Calculated properties

La-Sc-Nb compound La2ScNb (No. 25); DFT (LDA); electronic density of states near the Fermi level (within about 0.2 eV) 1.337 states/eV per atom
VTiSi2 (vanadium titanium silicide) (No. 65), on the lattice of HfTiSi2; DFT-PBE; electronic density of states near the Fermi level (within about 0.2 eV) 0.868 states/eV per atom
MoAl2 (P4/mmm); DFT (LDA); electronic density of states near the Fermi level (within about 0.2 eV) 0.507 states/eV per atom; Fermi-surface average of vF 4.190 10⁵ m/s
RuNi (R-3m), +2% biaxial strain in the (0001) plane; DFT-r2SCAN; electronic density of states near the Fermi level (within about 0.2 eV) 1.292 states/eV per atom
TiMoS3Te (No. 156); r2SCAN+rVV10; electronic density of states near the Fermi level (within about 0.2 eV) 0.481 states/eV per atom; degree of spin polarisation around EF 62.48 %; maximum local spin moment 0.488 μB
Cr3Si-type Nb3Pt, at 4 GPa; LAK; electronic density of states near the Fermi level (within about 0.2 eV) 1.197 states/eV per atom
VWO5 (vanadium tungsten oxide) (No. 107); DFT (LDA); electronic density of states near the Fermi level (within about 0.2 eV) 0.304 states/eV per atom
ZrTiPdSi3 (Amm2); DFT-r2SCAN; electronic density of states near the Fermi level (within about 0.2 eV) 0.645 states/eV per atom
HfTi3Si3Ge (Pm); revPBE; electronic density of states near the Fermi level (within about 0.2 eV) 0.304 states/eV per atom
NiAs-type MoN (No. 194); PBE+rVV10L; electronic density of states near the Fermi level (within about 0.2 eV) 0.473 states/eV per atom; Fermi-surface average of vF 6.869 10⁵ m/s
TiTaN (titanium tantalum nitride) (No. 65), +3.6% shear strain between [100] and [001]; DFT-PBE; electronic density of states near the Fermi level (within about 0.2 eV) 0.555 states/eV per atom; strain energy per atom 7.269 meV/atom; shearing stress 4.954 GPa
alpha-Sc; DFT-PBEsol; electronic density of states near the Fermi level (within about 0.2 eV) 2.018 states/eV per atom; Fermi-surface average of vF 2.287 10⁵ m/s
HfTiNi2Si4 (hafnium titanium nickel silicide) (No. 6), +2% uniaxial strain along [100]; DFT-PBE; electronic density of states near the Fermi level (within about 0.2 eV) 0.565 states/eV per atom; strain energy per atom 2.916 meV/atom; applied uniaxial stress (σ > 0 for tension) 3.527 GPa
BaMn2P2 (barium manganese phosphide) (No. 139); DFT-PBEsol; electronic density of states near the Fermi level (within about 0.2 eV) 0.637 states/eV per atom; degree of spin polarisation around EF -38.57 %; maximum local spin moment 1.463 μB; vs lab value: BaMn2P2 (ThCr2Si2-type tetragonal, I4/mmm): ordered moment 4.2 μB (powder, for Mn, neutron diffraction)
fcc Fe (Fm-3m); DFT-r2SCAN (remark: not the ground state); electronic density of states near the Fermi level (within about 0.2 eV) 0.812 states/eV per atom; Fermi-surface average of vF 4.346 10⁵ m/s; degree of spin polarisation around EF -68.37 %; maximum local spin moment 2.853 μB; vs lab value: ordered moment 0.7 μB (γ (fcc), for Fe, approximate, metastable γ-Fe at low temperature)
NbTaC2 (niobium tantalum carbide) (No. 123); AM05; electronic density of states near the Fermi level (within about 0.2 eV) 0.326 states/eV per atom; Fermi-surface average of vF 8.747 10⁵ m/s; shear modulus (VRH average) 212.7 GPa; Hill Young's modulus EH 527.5 GPa; C11 600.8 GPa; C12 258.1 GPa
TaNbW2 (F-43m); WC; electronic density of states near the Fermi level (within about 0.2 eV) 0.652 states/eV per atom; Fermi-surface average of vF 7.231 10⁵ m/s
Fe-Pt-Ni compound Fe2Pt3Ni3 (No. 115), -2% biaxial strain in the (001) plane; DFT-PBE; electronic density of states near the Fermi level (within about 0.2 eV) 0.790 states/eV per atom; degree of spin polarisation around EF -55.76 %; maximum local spin moment 3.118 μB
Au3Bi3In2Sn (P3m1), +3% biaxial strain in the (0001) plane; LAK; electronic density of states near the Fermi level (within about 0.2 eV) 0.405 states/eV per atom
B2 AgGd (Pm-3m); DFT (LDA) (remark: doubtful); electronic density of states near the Fermi level (within about 0.2 eV) 1.125 states/eV per atom; degree of spin polarisation around EF -26.14 %
NbWS2Se2 (P-6m2); rSCAN; electronic density of states near the Fermi level (within about 0.2 eV) 0.436 states/eV per atom
LiZnB2 (lithium zinc boride) (No. 187), at 2 GPa; DFT-PBE; electronic density of states near the Fermi level (within about 0.2 eV) 0.149 states/eV per atom; Fermi-surface average of vF 10.62 10⁵ m/s
HfTi4N5 (hafnium titanium nitride) (No. 71), +1.2% shear strain between [010] and [001]; DFT-PBE; electronic density of states near the Fermi level (within about 0.2 eV) 0.420 states/eV per atom; strain energy per atom 0.684 meV/atom; shearing stress 1.809 GPa
Cu3PdN (Pm-3m), +3% biaxial strain in the (110) plane; DFT-PBE; electronic density of states near the Fermi level (within about 0.2 eV) 0.118 states/eV per atom; strain energy per atom 14.43 meV/atom; half-trace of the in-plane stress tensor (compression negative) 6.512 GPa
InB4Sb5 (No. 160); r2SCAN+rVV10 (remark: doubtful); electronic density of states near the Fermi level (within about 0.2 eV) 0.228 states/eV per atom
InPbSi (P63/mmc), at 1 GPa; SCAN; electronic density of states near the Fermi level (within about 0.2 eV) 0.406 states/eV per atom
Zr2NSe (No. 166); PW91; electronic density of states near the Fermi level (within about 0.2 eV) 0.429 states/eV per atom; Fermi-surface average of vF 4.834 10⁵ m/s
LaGa2 (P6/mmm), -0.75% biaxial strain in the (0001) plane; DFT-r2SCAN; electronic density of states near the Fermi level (within about 0.2 eV) 0.467 states/eV per atom; Fermi-surface average of vF 5.216 10⁵ m/s; strain energy per atom 1.675 meV/atom; half-trace of the in-plane stress tensor (compression negative) -1.449 GPa
Cu2KSe2 (copper potassium selenide) (No. 139); BLYP (remark: doubtful: it relaxed to a cell whose proportions differ from the given one's by over 8%); electronic density of states near the Fermi level (within about 0.2 eV) 0.694 states/eV per atom
TaSiC2 (No. 156); DFT-PBE; electronic density of states near the Fermi level (within about 0.2 eV) 0.221 states/eV per atom
Pt (Fm-3m), at 10 GPa; DFT-PBE; electronic density of states near the Fermi level (within about 0.2 eV) 1.790 states/eV per atom; Fermi-surface average of vF 4.248 10⁵ m/s
PtNbSe2Te2 (No. 156); r2SCAN+rVV10; electronic density of states near the Fermi level (within about 0.2 eV) 0.548 states/eV per atom